Calculated properties

When Al1 Co2 Sc1 [Fm-3m, no. 225] is calculated with HSE03 (remark: doubtful: the run may have ended in a false, metastable or unconverged electronic or spin state), the min. optical phonon freq. at Γ (imag. as negative) is 248.6 1/cm.

When Au2 Cu1 Sb2 Sn1 [R3m, no. 160] is calculated with GGA-PBEsol, the density is 9.984 g cm⁻³, the average nearest-neighbor distance is 2.718 angstrom, the cell parameter a is 4.471 angstrom, the length of lattice vector c is 23.63 angstrom and the mean radius of the first coordination shell around the antimony site is 3.042 angstrom.

We ran GGA-PBEsol on C3 Si7 [Imm2, no. 44] (remark: without LO-TO splitting) and found that its highest-frequency Γ mode without LO–TO splitting is 824 1/cm.

We ran DFT-LDA on Cd2 Cl2 S1 [P-3m1, no. 164] and found that its calculated E<sub>g</sub> (direct) is 1.910 eV.

We ran r²SCAN on GdSiO [C2/m] (+2% uniaxial strain along [11-20]) and found that its cell volume per atom is 18.0 Å³ per atom.

We ran GGA-PBEsol on Ga5AlSb4As2 [P3m1] and found that its formation energy per atom is -0.05 eV/atom.

When K3RbF8 [Immm] is calculated with PET-MAD-S 1.6 (machine-learned potential), the formation energy per atom is -1.86 eV/atom.

We ran GGA-PBEsol on Sr4Sb2O [I4mm] and found that its cell volume per atom is 29.7 Å³ per atom.

When Mo4VRu [P4/mmm] is calculated with SevenNet-0 (machine-learned potential), the min. optical phonon freq. at Γ (imag. as negative) is 74.87 1/cm.

We ran r²SCAN on NbIr2Pt [P4/mmm] and found that its density is 18.53 g cm⁻³, its average nearest-neighbor distance is 2.761 angstrom, its average distance from Ir to its 12 nearest neighbors is 2.773 angstrom and its average distance from Pt to its 12 nearest neighbors is 2.773 angstrom.

We ran PET-OMat-S (machine-learned potential) on Ca8SnGeP2 [I4/mmm] (at 1 GPa) (remark: without LO-TO splitting) and found that its highest-frequency Γ mode without LO–TO splitting is 226 1/cm.

When YSc2Al2N5 [I4/mmm] is calculated with SOGGA11, the cell volume per atom is 11.1 Å³ per atom.

We ran PET-OMAD-S+D3(BJ) (machine-learned potential) on As4 Ga4 In1 P1 [R3m, no. 160] (+1.5% (0001) biaxial strain) (remark: without LO-TO splitting) and found that its highest-frequency Γ mode without LO–TO splitting is 356 1/cm.

When Au5 Cu4 [I4/mmm, no. 139] is calculated with GGA-PBEsol, the compression modulus is 171 GPa.

When Al2 Mo3 Nb3 [Pmm2, no. 25] is calculated with MACE-MPA-0 (machine-learned potential) (remark: without LO-TO splitting), the highest-frequency Γ mode without LO–TO splitting is 263 1/cm.

We ran r²SCAN on Co1 Mo3 [Immm, no. 71] (ε = +1% along [001], all other strain components zero) and found that its net spin moment is 0.54 Bohr magnetons per atom.

When Cu2 O2 Sr1 [I4<sub>1</sub>/amd, no. 141] (+1% (001) biaxial strain) is calculated with r²SCAN, the min. optical phonon freq. at Γ (imag. as negative) is 59.38 1/cm, the mean κ<sub>lat</sub> (T = 300 K) is 2.408 W/m·K, the κ<sub>ph</sub>(300 K) perpendicular to the c axis is 2.243 W/m·K, the c-axis phonon thermal conductivity κ<sub>ph</sub> at T = 300 K is 2.738 W/m·K and the direction-averaged lattice contribution to the thermal conductivity at 300 K with every element isotopically pure is 2.421 W/m·K.

When GdTeSe2O [P4/nmm] (on the lattice of LaTeSe2O) is calculated with SevenNet-l3i5 (machine-learned potential), the min. optical phonon freq. at Γ (imag. as negative) is 21.83 1/cm.

When Ge3 Se1 Te2 [P3m1, no. 156] (+2.4% (0001) biaxial strain) is calculated with DFT-LDA (remark: without LO-TO splitting), the highest-frequency Γ mode without LO–TO splitting is 180 1/cm.

When I3 Rb1 V1 [P6<sub>3</sub>/mmc, no. 194] (in the unit cell of CsVI<sub>3</sub>) is calculated with B3LYP, the net spin moment is 0.60 Bohr magnetons per atom.

When Ir3 Ta1 [P6<sub>3</sub>/mmc, no. 194] is calculated with GGA-PBEsol, the min. optical phonon freq. at Γ (imag. as negative) is 111.4 1/cm.

When Na2 Rb1 Sc3 Se6 [Cm, no. 8] is calculated with r²SCAN, the avg. NN distance at the Rb site (6 neighbors) is 3.222 angstrom.

When rutile tin dioxide (+2.4% (110) biaxial strain) is calculated with rigid-ion Morse (force field), the cell volume per atom is 12.4 Å³ per atom. In experiments on unstrained SnO2 (P42/mnm), the volume is 11.91 Å³/atom (diffraction).

When cubic lanthanum ferrite [Pm-3m, no. 221] is calculated with PET-OMat-S (machine-learned potential) (remark: without LO-TO splitting), the highest-frequency Γ mode without LO–TO splitting is 612 1/cm. As measured, LaFeO3 (Pnma) has a highest zone-centre phonon of 641.9 cm⁻¹ (powder, 80 K, Raman).